Calculated properties

Formula	Symmetry	Case	Functional	Remark	Result	experiment
Ga6P5As	P3m1	+2% biaxial strain in the (0001) plane	DFT (PBE)	-	lattice parameter a 3.990 Å; unit-cell parameter c 19.21 Å; crystal density 4.063 g/cm3; mean distance to the closest neighbouring atom 2.408 Å; shortest As nearest-neighbour distance 2.463 Å; maximum distance from As to its first-shell neighbors 2.492 Å	-
K4Br3Cl	Im-3m	-	MACE-MPA-0 (machine-learned potential)	-	VRH shear modulus G 6.23 GPa; Young's modulus (Voigt–Reuss–Hill average) 16.13 GPa; C11 38.27 GPa; C12 0.55 GPa; C44 2.29 GPa; Poisson's ratio (Hill) 0.295	-
SnSi3C4	Amm2	+0.8% uniaxial strain along [100]	DFT (PBEsol)	-	maximum distance from Sn to its first-shell neighbors 2.109 Å; average lateral strain -0.146 %	-
GeS	-	sheet, on the lattice of GeSe	DFT (PBE)	-	minimum optical phonon frequency ω_min at the Γ point (imaginary modes negative) 79.47 cm^-1	-
bismuth tellurium chloride	P6_3mc	+2% biaxial strain in the (0001) plane, other dimensions held	GW (G0W0@LDA)	-	calculated direct band gap 1.673 eV	unstrained BiTeCl (polar hexagonal layered, P63mc): band gap = 0.7 eV (optical spectroscopy)
MgCdTe2	P3m1	-1.5% biaxial strain in the (0001) plane	HSE06@PBE	-	calculated direct band gap 2.140 eV	-
Nb2CN	R-3m	-	DFT (PBE)	-	electronic DOS in a window of about ±0.4 eV centered on the Fermi energy 0.317 states/eV per atom	-
In2Ga2P3As	R3m	+1% uniaxial strain along [0001]	DFT (PBEsol)	-	average volume per atom 23 Å^3/atom	-
BST 50/50	P4mm	-1.2% uniaxial strain along [100]	DFT (PBE)	-	calculated direct band gap 2.458 eV	BaSrTi2O6 (alloy, Pm-3m): smallest direct gap = 3.96 eV (film, optical transmittance)
niobium diantimonide	C2/m	-	MACE-MPA-0 (machine-learned potential)	-	average volume per atom 23 Å^3/atom	volume = 22.35 Å³/atom (diffraction)
LiBiI4	Imma	+1% biaxial strain in the (001) plane, other dimensions held	HSE06@PBE	-	calculated direct band gap 2.612 eV	-
orthorhombic barium dichloride	-	+1.5% biaxial strain in the (100) plane, other dimensions held	HSE06@PBE	-	calculated direct band gap 6.433 eV	-
dibarium germanate	Pnma	-	rigid-ion Morse (force field)	-	average volume per atom 18 Å^3/atom	-
CuSn5O6	Cm	-	DFT (PBE)	-	average volume per atom 19 Å^3/atom	-
Mg5S4Se	I-4m2	-	PET-OMat-S (machine-learned potential)	-	average volume per atom 24 Å^3/atom	-
CdSnO2	P4mm	at 1 GPa	rev-vdW-DF2	-	average volume per atom 17 Å^3/atom	-
Li4Br3Cl	Pm-3m	+1.12% shear strain between [001] and [110]	GW (G0W0@PBE)	-	calculated energy band gap 7.4 eV	-
HfZrNb2Se8	P2/m	-	DFT (PBE)	-	average Se-site bond length (first coordination sphere) 2.978 Å	-
NbSSe	-	atomically thin sheet	SevenNet-0 (machine-learned potential)	-	minimum optical phonon frequency ω_min at the Γ point (imaginary modes negative) 132.8 cm^-1	-
zinc monoselenide	-	-	DFT (r2SCAN)	-	average volume per atom 23 Å^3/atom	volume = 22.76 Å³/atom (diffraction)
TlGaSeTe	P3m1	-3.6% biaxial strain in the (0001) plane, other dimensions held	PBE+D3(BJ)	doubtful	maximum distance from Tl to its first-shell neighbors 2.852 Å	-
In5BN6	P31m	-	DFT (r2SCAN)	-	crystal density 6.881 g/cm3; mean distance to the closest neighbouring atom 1.912 Å; lattice parameter a 5.861 Å; unit-cell parameter c 5.426 Å; mean distance between the boron site and the 4 closest atoms 1.635 Å	-
rock-salt lanthanum monoarsenide	Fm-3m	-3% biaxial strain in the (001) plane	revPBE	without LO-TO splitting	maximum zone-center phonon frequency (no LO-TO splitting) 151 cm^-1	-
InF3	Pm-3m	on the lattice of ScF3	PET-MAD-S 1.6 (machine-learned potential)	without LO-TO splitting	maximum zone-center phonon frequency (no LO-TO splitting) 669 cm^-1	-